Simulation summary

1. RbK2P (#225), point defect S_{P}, substituted fraction x = 1/8: DD-r2SCANH computed widest gap near the Fermi level 1.316 eV, largest spin moment on one atom 0.011 μB
2. NbRh (#123), (101) surface plane, 9.1-Å-thick slab: r2SCAN+D3(BJ) work function 4.57 eV
3. Hf2CSe (#160), (11-20) surface plane, 8.4-Å-thick slab: DFT-PBEsol work function 3.80 eV
4. WTi2C2Si (#156), point defect Zr_{Ti} (site 3 of 4), substituted fraction x = 1/16: DFT-r2SCAN lattice constant a 3.076 Å, lattice constant c 17.70 Å, mean distance from the doped site to its 3 nearest neighbours 2.224 Å, change in volume per atom 1.180 %
5. rhombohedral β-CuCNS, point defect Mn_{Cu}, substituted fraction x = 1/8: vdW-DF2 (remark: doubtful: it includes the strain energy of another functional's geometry) substitution energy 0.70 eV
6. VGeSb (#129), (100) surface plane, 9.0-Å-thick slab: PET-OMat-S (machine-learned potential) surface energy 1.18 J/m2
7. BaOsF6 (#166), (11-20) surface plane, 11.3-Å-thick slab: r2SCAN+rVV10 net moment 0.25 μB/atom
8. NaLaTi2O6 (R3), neutral Ti vacancy (site 1 of 2), 40-atom cell, from the pure elements: r2SCAN+D3(BJ) defect formation energy 16.24 eV
9. Cr12Co3Ru (#202): SevenNet-0 (machine-learned potential) bulk modulus 238 GPa
10. CoNiCu3 (#44): EAM (force field) energy of mixing from Co2Cu3 and Ni2Cu3 in the Immm structure 0.249 meV/atom
11. Y3CuZn2 (#123), (110) surface plane, 9.8-Å-thick slab: r2SCAN+SOC work function 3.44 eV
12. Hf2VC3 (#139), (001) surface plane, 13.3-Å-thick slab: HSE12s computed band gap 0.00 eV
13. Ti4GeC2Bi (#187), (11-20) surface plane, 4.7-Å-thick slab: DFT-HSE06 computed band gap 0.00 eV
14. Ta3W2Mo (#65), (010) surface plane, 20.3-Å-thick slab: DFT-HSE06 computed band gap 0.00 eV
15. Ti2Ni2Cu2InAl (P-4m2): BEEF-vdW density of states within about 0.4 eV of the Fermi level 0.529 states/eV per atom
16. InGaAs2 (I-42m), neutral As vacancy (next to 1 Ga and 3 In), 32-atom cell, from the pure elements: r2SCAN-L (remark: doubtful: it includes the strain energy of another functional's geometry) defect formation energy 2.40 eV
17. Fe3Al (#71): DFT-r2SCAN (remark: doubtful: it relaxed to a cell whose proportions differ from the given one's by over 8%) bulk modulus 161 GPa; vs measured: Fe3Al (Fm-3m): bulk modulus 144 GPa (single crystal, single-crystal elastic constants)
18. B3NPAs (#8): DFT-PBEsol bulk modulus 175 GPa
19. Cs2BaCd2Se4 (#12), point defect Sb_{Se} (3-fold site), substituted fraction x = 1/12: MS1 net spin moment of the cell 0.999 μB, largest spin moment on one atom 0.250 μB
20. alpha-Sr2VO4: DFT-PBEsol net moment 0.11 μB/atom
21. ThNF (#166), (10-10) surface plane, 6.9-Å-thick slab: DFT-r2SCAN electron affinity 2.41 eV
22. MnPt3Cu (Cmcm), (110) surface, 7.6 Å film: AM05 (remark: not the ground state) computed band gap 0.00 eV
23. AlBAs2 (R3m), neutral As-on-Al antisite (site 2 of 2), 72-atom cell, from the pure elements: DFT-r2SCAN defect formation energy 2.33 eV
24. VWPd4 (#123): DFT-PBEsol volume 14.3 Å³/atom